DFT results

| Crystal | Space group | Case | observed | Functional | Remark | Result |
|---|---|---|---|---|---|---|
| Ru2MoTi3 | P-3m1 | - | - | DFT-PBEsol | - | electronic density of states near the Fermi level (within about 0.4 eV) 0.788 states/eV per atom |
| C4H5N2O3P | P21/c | under 2 GPa pressure | - | r2SCAN+D3(BJ) | - | cell parameter a 7.458 angstrom; b 10.88 angstrom; lattice parameter c 6.738 angstrom; volumetric mass density 1.946 g/cm3; mean nearest-neighbor separation 1.188 angstrom; distance from nitrogen to the closest atom in its first coordination shell 1.105 angstrom |
| ScNa2AsSe2S2 | P2/m | - | - | CAM-B3LYP | - | calculated minimum vertical band gap 4.720 eV |
| TiUCsTe5 | Pmma | +2.4% (001) biaxial strain, out-of-plane dimension fixed | - | DFT-PBEsol | - | electronic density of states near the Fermi level (within about 0.4 eV) 0.932 states/eV per atom; spin polarisation of the electronic states near the Fermi level 63.48 %; maximum site-projected spin moment 1.770 μ_B; half-trace of the in-plane stress tensor (compression negative) 1.451 GPa |
| PbCdSe2 | P63mc | -3% uniaxial strain along [11-20] | - | PET-OMAD-S (machine-learned potential) | - | strain-induced change in total energy 2.523 meV per atom; uniaxial stress σ (positive in tension) -0.930 GPa |
| 6H-ZnS | - | - | ZnS (8-layer polytype, P63mc): volume 19.71 Å³/atom (diffraction) | Stillinger-Weber (force field) | - | volume per atom 19.7 Å3/atom |
| Al8Ti3Ta | Cm | - | - | PET-OMat-S (machine-learned potential) | - | bulk modulus K 112 GPa |
| PbNi6Cr | P4/mmm | - | - | MACE-MPA-0 (machine-learned potential) | - | volume per atom 12.5 Å3/atom |
| Y2Se3 | P-3m1 | shear strain of +1.5% between the [1-100] and [0001] directions | - | DFT-PBEsol | doubtful | electron effective mass m* 0.37 m0 |
| ZrBr2Cl | Amm2 | - | - | HSE06+D3 | - | volume per atom 31.7 Å3/atom |
| Mo4IrRhCo2 | P4/mmm | - | - | DFT (LDA) | - | electronic density of states near the Fermi level (within about 0.2 eV) 0.570 states/eV per atom |
| Rb2MgIBr3 | Immm | - | - | G0W0+BSE | - | refractive index at 589 nm including excitonic effects 1.770 |
| LiSrTeF | P4/nmm | - | - | hybrid DFT (HSE06) | doubtful | direction-averaged hole mass m_h (harmonic mean) 0.633 m0 |
| MoSrS4 | I41/amd | (001) plane strained biaxially by +4.5% | - | AM05 | - | calculated minimum vertical band gap 1.338 eV |
| Al3MgSr | I-4m2 | - | - | SevenNet-0 (machine-learned potential) | - | lowest zone-centre optic mode frequency (negative when imaginary) 86.08 1/cm |
| Ag8Au | I4/mmm | - | - | DFT-PBEsol | - | electronic density of states near the Fermi level (within about 0.2 eV) 0.268 states/eV per atom |
| Y2SrH8 | P4/mmm | - | - | vdW-DF-C09 | - | bulk modulus K 42 GPa |
| Pb3Ge5Se2Te6 | Cm | -0.5% uniaxial strain along [100] | - | DFT-PBEsol | - | volume per atom 27.5 Å3/atom |
| Zr8Y | P6/mmm | cell parameters taken from ScZr8 | - | DFT (r2SCAN) | - | calculated electronic band gap 0.00 eV |
| NbW2MoS8 | Pmm2 | - | - | HSE06+D3(BJ) | - | electronic density of states near the Fermi level (within about 0.4 eV) 0.184 states/eV per atom |
| SnCo2Fe | P4/mmm | +1.6% (001) biaxial strain, out-of-plane dimension fixed | SnCo2Fe (Fm-3m): saturation moment per atom 1.295 μB (film, 5 K, magnetometry) | optPBE-vdW | - | net magnetic moment μ 1.37 μB/atom |
| full-Heusler GaCo2Ti | - | - | - | DFT-PBEsol | - | electronic density of states near the Fermi level (within about 0.2 eV) 0.519 states/eV per atom; avg. Fermi velocity v_F 2.766 10⁵ m/s; spin polarisation of the electronic states near the Fermi level 56.85 %; Hill-averaged shear modulus G_H 90.78 GPa; Hill-averaged Young's modulus 237.3 GPa; second-order elastic constant C11 278.9 GPa |
| ReZr2Te6 | C2/m | - | - | hybrid DFT (HSE06) | doubtful | net magnetic moment μ 0.21 μB/atom |
| CsScSe2O8 | P-3m1 | - | - | DFT (r2SCAN) | - | electron effective mass m* 0.67 m0 |